Calculated properties

Cs2Pb2Cl3IBr2 in Pmm2 | r2SCAN | electron band mass: 0.26 mₑ
HgZn2SeTe2 in P3m1 | PBEsol+D3(BJ) | lowest q = 0 optical phonon frequency ν_opt (minus sign if imaginary): 24.50 1/cm
B2 NiAl | CHGNet 0.3.0 (machine-learned potential) | volume: 12.0 Å³ per atom [measured: volume 11.96 Å³/atom (diffraction)]
Ge7C5 in R3 | PET-OMat-S (machine-learned potential) | bulk elastic modulus: 122 GPa